With GFN1-xTB (tight binding), we obtain for indium gallium nitride (InGa5N6) (Cm) (+2% axial strain in the [100] direction) a cell volume per atom of 13.7 Å3/atom.

With MACE-MPA-0 (machine-learned potential), we obtain for LuTaO4 (I-4m2) (on the lattice of ScTaO4) a polycrystalline shear modulus in the Voigt-Reuss-Hill approximation of 46.74 GPa, a polycrystalline Young's modulus (Hill) of 130.9 GPa, an elastic stiffness coefficient c11 of 441.6 GPa, an elastic stiffness coefficient c12 of 128.1 GPa, an elastic stiffness coefficient c13 of 170.2 GPa and an elastic stiffness coefficient c33 of 234.5 GPa.

Calculations on AsF6Li (R-3) (-1% axial strain in the [11-20] direction) with GGA-PBEsol (remark: without LO-TO splitting) yield a highest phonon wavenumber at q = 0 (without LO–TO splitting) of 666 cm-1. When unstrained AsF6Li (R-3) is measured, the highest zone-centre phonon is 712 cm⁻¹ (powder, infrared absorption).

Calculations on O3PbSb (Fm-3m) with GGA-PBEsol yield a calculated density of 8.580 g/cc, an average nearest-neighbour interatomic distance of 2.212 Å, a lattice parameter a of 8.357 Å and an average distance from the Sb site to its 6 nearest neighbors of 2.089 Å.

With PBE+U, we obtain for rubidium nickel oxide (Rb3Ni2O4) (Cc) a cell volume per atom of 17.3 Å3/atom.

With rev-vdW-DF2, we obtain for BN2Sb (P-6m2) a calculated density of 5.487 g/cc, an average nearest-neighbour interatomic distance of 1.938 Å, a lattice parameter a of 3.357 Å, a c lattice constant of 4.979 Å and an average distance from the Sb site to its 3 nearest neighbors of 1.938 Å.

Calculations on ordered Sc0.5Al0.5N (P4/mmm) with GW (G0W0@PBE) yield a computed minimum direct energy gap of 1.640 eV.

Calculations on BrCsGeI2 (Pmmm) (+1% (001) biaxial strain) with GGA-PBEsol yield a lattice parameter a of 4.379 Å, a b-axis length of 5.470 Å, a c lattice constant of 7.923 Å, a calculated density of 4.718 g/cc, an average nearest-neighbour interatomic distance of 3.088 Å and a minimum distance from Cs to its nearest neighbors of 3.961 Å.

With GGA-PBEsol, we obtain for RbFeF3 (Pm-3m) (remark: not the ground state) a calculated density of 4.663 g/cc, an average nearest-neighbour interatomic distance of 2.238 Å, a lattice parameter a of 4.133 Å and an average distance from the Fe site to its 6 nearest neighbors of 2.067 Å. In experiments on it, a = 4.174 Å.

Calculations on nickel boride (Ni4B3) (C2/c) with GGA-PBE yield a cell volume per atom of 8.5 Å3/atom. Experimentally, it has a volume of 8.52 Å³/atom (diffraction).

Calculations on strontium tin titanium oxide (Sr2SnTiO6) (P4/mmm) with PBE0 yield a computed minimum direct energy gap of 4.431 eV.

Calculations on MnCoNi2 (Pmm2) (-3% biaxial strain in the (001) plane) with GGA-PBEsol (remark: doubtful) yield a net magnetic moment μ of 1.00 Bohr magnetons per atom.

With GGA-PBEsol, we obtain for cesium vanadium phosphide (CsV2P2) (I4/mmm) an average DOS within approximately ±0.2 eV of the Fermi level of 0.863 states/eV per atom.

Calculations on NaCl-type BaTe with r²SCAN yield a computed minimum direct energy gap of 2.341 eV.

With MACE-MPA-0 (machine-learned potential), we obtain for full-Heusler AlRu2Ti a frequency of the lowest Γ-point optical mode (negative values denote imaginary frequencies) of 199.7 cm-1.

Calculations on intermetallic Fe2Ni (P-3m1) with MACE-MPA-0 (machine-learned potential) yield a cell volume per atom of 11.7 Å3/atom.